Within r2SCAN+rVV10, BeCd3Te4 (P-43m) is found to have a mean atomic volume of 31.2 A^3/atom.
Cd2TiO4 (Fd-3m) was studied in r2SCAN meta-GGA, where its high-frequency dielectric constant ε∞ (r2SCAN) equals 4.50.
Within r2SCAN+rVV10, the (1 1 0) surface plane of L21 Ni2MgSb (non-spin-polarized) is found to have an E_vac − EF of 4.16 eV.
Within r2SCAN meta-GGA, the (11-20) surface plane of CdPdMg (P63/mmc) is found to have a surface energy σ of 0.97 J/m².
The (010) surface of Ni5InAl2 (Cmmm) (no spin) was studied in r2SCAN meta-GGA, where its surface energy σ equals 1.68 J/m².
Within r2SCAN+rVV10, Ga2Ta4N (Pbam) is found to have a G of 116 GPa and a Young's modulus of elasticity of 294 GPa.
Within DFT (PBEsol), the (0001) surface plane of GaCu2Sr (R-3m) is found to have a surface energy σ of 0.84 J/m².
Within r2SCAN+U, BiCrO3 (Pnma) is found to have a mean atomic volume of 11.7 A^3/atom. Experiment gives BiCrO3 (C2/c) a volume of 11.77 Å³/atom (80 K, diffraction).
Sc3PN (Pnma) was studied in r2SCAN meta-GGA, where its theoretical VBM–CBM gap equals 0.00 eV.
Within HSE06 hybrid DFT, HgTmCsS3 (Cmcm) (remark: 4f levels left out) is found to have a theoretical VBM–CBM gap of 3.06 eV.
Cr3C2 (Cmcm) was studied in r2SCAN+rVV10, where its G equals 154 GPa and its Young's modulus of elasticity equals 382 GPa. As measured, Cr3C2 (Pnma) has a shear modulus of 182 GPa (polycrystal, ultrasonic interferometry) and a Young's modulus of 400 GPa.
Within r2SCAN meta-GGA, the (100) surface of Cd3Zn12MnSe16 (I-43m) is found to have a surface energy σ of 0.95 J/m².
Within r2SCAN meta-GGA, BePd32 (Pm-3m) (non-spin-polarized) is found to have a formation energy of -0.01 eV per atom.
Within r2SCAN meta-GGA, Al10Ge2O19 (P1) is found to have a mean atomic volume of 11.4 A^3/atom.
Within HSE06 hybrid DFT, Sn3Sr4O10 (I4/mmm) is found to have a theoretical minimum direct energy gap of 4.10 eV and a theoretical Eg^SOC of 3.62 eV.
Within r2SCAN+rVV10, MoSmO4Br (C2/m) (remark: 4f moments left out) is found to have a total magnetic moment per atom of 0.00 μ_B/atom.
Within HSE06 hybrid DFT, BaTe2 (I4/mcm) is found to have a theoretical minimum direct energy gap of 1.95 eV.
Within r2SCAN meta-GGA, HfZr4O (C2/c) is found to have a B0 of 124 GPa.
Within r2SCAN+rVV10, ErAgRb2Cl6 (Fm-3m) is found to have a B0 of 32 GPa.
Within r2SCAN meta-GGA, the (10-10) surface plane of GaFe (P6/mmm) is found to have a surface energy σ of 1.67 J/m².
The (1 1 1) surface plane of Fe9Ca4O17 (P1) was studied in r2SCAN+U+rVV10, where its surface energy σ equals 1.19 J/m².
Within DFT (PBEsol), the (21-30) surface plane of Pd7B3 (P63mc) is found to have a surface energy σ of 1.88 J/m².
Within r2SCAN meta-GGA, HfBaF6 (Cmme) is found to have a depth of the hole polaron level of 5.19 eV and a stabilisation energy of the self-trapped hole relative to the delocalised hole of 2.172 eV.
Within r2SCAN meta-GGA, the (12-32) surface of Y3BiO6 (R-3) (remark: perhaps lowered by a distortion) is found to have a surface energy σ of 0.96 J/m².